Computed values

ZnSe in P6422, #181
functional: PET-MAD-S 1.6 (machine-learned potential)
lowest q = 0 optical phonon frequency ν_opt (minus sign if imaginary): 56.12 cm^-1

GeSiO4 in Cmmm, #65
functional: PET-OMat-S+D3(BJ) (machine-learned potential)
lowest q = 0 optical phonon frequency ν_opt (minus sign if imaginary): 146.8 cm^-1

rock-salt InSb in Fm-3m, #225, +0.5% isotropic strain within the (001) plane
functional: LDA
lowest q = 0 optical phonon frequency ν_opt (minus sign if imaginary): 102.9 cm^-1

NiAs-type MoN in P63/mmc, +1% uniaxial strain along [0001], other dimensions held
functional: MACE-MPA-0 (machine-learned potential)
lowest q = 0 optical phonon frequency ν_opt (minus sign if imaginary): 54.28 cm^-1

Hg2Mg2SeTe3 in Pm, #6
functional: SevenNet-0 (machine-learned potential)
lowest q = 0 optical phonon frequency ν_opt (minus sign if imaginary): 17.58 cm^-1

In2PSb in R-3m, #166
functional: PBEsol
lowest q = 0 optical phonon frequency ν_opt (minus sign if imaginary): 78.74 cm^-1

YBiO2Te in I4mm, #107
functional: PBE+D3(BJ)
lowest q = 0 optical phonon frequency ν_opt (minus sign if imaginary): 63.84 cm^-1
one-third of the trace of the high-frequency dielectric tensor: 11.21

In2SeS, 2D sheet
functional: PBEsol
lowest q = 0 optical phonon frequency ν_opt (minus sign if imaginary): 39.53 cm^-1

GaAlN2 in Pmc21, -1% uniaxial strain along [010]
functional: r2SCAN
lowest q = 0 optical phonon frequency ν_opt (minus sign if imaginary): 148.8 cm^-1
one-third of the trace of the high-frequency dielectric tensor: 4.746
directionally averaged long-wavelength refractive index: 2.179
measured: Al0.5Ga0.5N (alloy, P63mc): electronic permittivity = 4.4 (film, in the basal plane, infrared ellipsometry)

ZrSiTe in P4/nmm, #129, -0.5% isotropic strain within the (100) plane
functional: r²SCAN+rVV10
lowest q = 0 optical phonon frequency ν_opt (minus sign if imaginary): 72.89 cm^-1

Mn2Na2AsP in P4mm, #99
functional: MACE-MPA-0 (machine-learned potential)
remark: not the ground state
lowest q = 0 optical phonon frequency ν_opt (minus sign if imaginary): 121.8 cm^-1

GeSi2 in I-4m2, #119, -1% uniaxial deformation along [001]
functional: PET-OMAD-S (machine-learned potential)
lowest q = 0 optical phonon frequency ν_opt (minus sign if imaginary): 93.98 cm^-1